formula & space group & lab value & theory & volume per atom [Å³ per atom] \\
\hline
C11b ReSi2 & - & volume = 12.58 Å³/atom (diffraction) & r2SCAN+rVV10 & 13 \\
Ca2Ag2Hg & No. 127 & - & r2SCAN+rVV10 & 24 \\
HoTiGe & No. 129 & volume = 20.30 Å³/atom (diffraction) & r2SCAN meta-GGA & 21 \\
Mg4Pt2AlSi & P-6m2 & - & r2SCAN+rVV10 & 17 \\